At the r²SCAN level, orthorhombic CaZrO3 shows a static εr of 37.6. As measured, it has a static permittivity of 28 (ceramic, 293 K, at 5 GHz). At the r²SCAN level, thiospinel CuIr2S4 shows a cell volume per atom of 17.1 Å3/atom. In the lab, it shows a volume of 17.05 Å³/atom (295 K, diffraction).